Formula	Space group	Case	Method	Remark	Molecular-field Néel point (fit to ordered spin states) [K]	Curie-Weiss temperature from energy mapping [K]	Magnon bandwidth from energy mapping [meV]	Magnon velocity from energy mapping [km s⁻¹]	observed
cubic nickel monoxide	-	transition: Néel	r²SCAN+U fit to orders	-	456	-412	123	42.0	Curie-Weiss temperature -1310 K, highest magnon energy 117 meV (roughly, at 78 K, by inelastic neutron scattering, on a crystal with four domains)
orthorhombic chromous orthosilicate	Fddd, No. 70	transition: Néel	r²SCAN fit to orders	from a doubtful fit	1682	-1682	151	60.9	-
CuCrS2	R3m	transition: Néel	r²SCAN fit to orders	-	109	85	32	1.9	Curie-Weiss temperature -118.5 K (for Cr, from the magnetic susceptibility, on a powder)